Simulation summary

Crystal  Symmetry  Case  Method  Computed band gap [eV]  experimental value
ZnSrSi  P6̄m2  on the lattice of LaZnSi  SCAN+rVV10  0.00  -
Co₄WTa  P3̄m1  -  DFT (r2SCAN)  0.00  -
Mg2Pt4B  Cmmm  -1% biaxial strain in the (001) plane  MS-PBEl  0.00  -
SrRbSb  P6₃/mmc  on the lattice of KSrSb  hybrid DFT (HSE06)  1.10  -
Pt₄TaS₇Se₃  P3m1  +4.5% shear strain between [1-100] and [0001]  r²SCAN+D3(BJ)  0.00  -
InAl2N2P  P3m1  -  revTPSS  0.00  -
Hg2ZnS2Se  I4mm  on the lattice of Cd2ZnS2Se  DFT (r2SCAN)  0.00  -
Pt₄Cr  P1̄  -3.6% biaxial strain in the (100) plane  DFT (LDA)  0.00  -
Al₅InP₆  C222  -2.25% biaxial strain in the (001) plane, other dimensions held  DFT (PBEsol)  1.34  -
PbInYCl₆  P312  -  hybrid DFT (HSE06)  4.69  -
Ca2Ir4ZnSn3  P-4m2  -  r²SCAN+rVV10  0.00  -
Cd₂CaP₂  P3̄m1  +1% biaxial strain in the (0001) plane  PBE0@PBE  2.22  unstrained Cd2CaP2 (P-3m1): band gap = 1.58 eV (powder, photoluminescence)